Simulation summary

vanadium oxydifluoride in #44, up-down-up-down spin configuration by rev-vdW-DF2 → magnetization M 0.00 μB per atom
PrRbS2 in #166 by SevenNet-0 (machine-learned potential) → volume 30.4 A^3/atom; vs measured: volume = 29.44 Å³/atom (293 K, diffraction)
Cd4SeTeS2 in #38, -1.6% biaxial strain parallel to (100) by HSE06@PBE → calculated band gap E_g 1.22 eV
Nb2Mn in I4/mmm by AM05 → volume 15.1 A^3/atom
Co5Zr in #191 by MACE-MPA-0 (machine-learned potential) → B_0 185 GPa
CaLaIrZn in Amm2, -1.5% uniaxial strain along [001] by HSEsol+SOC → DOS near E_F (about ±0.2 eV) 0.521 states/eV per atom, mean magnitude of the group velocity on the Fermi surface 4.063 10⁵ m/s, strain energy 1.071 meV per atom, uniaxial normal stress (compression negative) -0.924 GPa
ordered Cd0.6Mg0.4Te in #160, (0001) biaxial strain, ε_∥ = +2.4%, ε_⊥ = 0 by PBEsol → calculated band gap E_g 0.95 eV; vs measured: Cd0.6Mg0.4Te (alloy, F-43m): band gap = 2.35 eV (film, 5 K)
B5PAs4 in #160 by evGW0@PBEsol → calculated band gap E_g 1.67 eV
Si4H8N2S2 in C2/c by r2SCAN+rVV10+SOC → hole eff. mass (directional harmonic avg.) 4.194 m_e
MgGaF5 in P-1 by HSE06 → formation energy -3.02 eV per atom
2H-WTe2 in P63/mmc, at 2 GPa by r2SCAN+rVV10 → onset energy of strong light absorption (abs. coeff. 10/μm) 1.495 eV, reflectance at 589 nm 42.86 %, index of refraction at 589 nm 4.495, optical constant k at λ = 589 nm 1.129, index of refraction at 193 nm 1.414, optical constant k at λ = 193 nm 2.308
PtRh2Sc3 in #123 by HSE03 (remark: doubtful) → DOS near E_F (about ±0.2 eV) 0.363 states/eV per atom
AlPd3WMo2Ge2 in #6 by PBEsol → formation energy -0.10 eV per atom
VZrHf2N4 in #47, 12 GPa by PBEsol (remark: doubtful: the cells may be in different spin or electronic states, so their differences needn't come from the stated change) → DOS near E_F (about ±0.2 eV) 0.463 states/eV per atom, largest on-site spin moment 0.008 μ_B
AuP3O8 in #12 by PBEsol (remark: without LO-TO splitting) → top zone-centre optical mode 1277 cm^-1
C6H18BGaO in #14, 2 GPa by HSE06+D3 → calculated minimum vertical band gap 7.188 eV, hole eff. mass (directional harmonic avg.) 3.422 m_e